SevenNet-l3i5 (machine-learned potential) gives PtVSi (F-43m, No. 216) an atomic volume of 16.4 Å³/atom. GFN1-xTB (tight binding) gives zincblende aluminum phosphide (F-43m, No. 216) an atomic volume of 21.5 Å³/atom. PET-MAD-S 1.6 (machine-learned potential) predicts that Os2LuSi2 (I4/mmm, No. 139) has an atomic volume of 16.2 Å³/atom. Stillinger-Weber (force field) gives ordered ZnS0.6Se0.4 (Cm, No. 8) an atomic volume of 21.2 Å³/atom. PBEsol predicts that PtPdSi2 (Pmn21) has an atomic volume of 14.7 Å³/atom. AM05 gives HgTiN2 (P3m1) an atomic volume of 14.1 Å³/atom. MACE-MPA-0 (machine-learned potential) predicts that ScBS2O (Cc, No. 9) has an atomic volume of 15.0 Å³/atom. PBE gives AlPtMo6 (Pm-3, No. 200) an atomic volume of 15.5 Å³/atom. r2SCAN gives germanium-I an atomic volume of 22.8 Å³/atom. When Ge (Fd-3m) is measured, the volume is 22.63 Å³/atom (298 K, diffraction). r²SCAN+rVV10 gives In3Al3AsP2Bi3 (Cm) an atomic volume of 28.9 Å³/atom. SevenNet-0 (machine-learned potential) predicts that SnSiGeO6 (P1) has an atomic volume of 15.3 Å³/atom. r2SCAN predicts that Al2InAsSb2 (Cm, No. 8) has an atomic volume of 28.8 Å³/atom.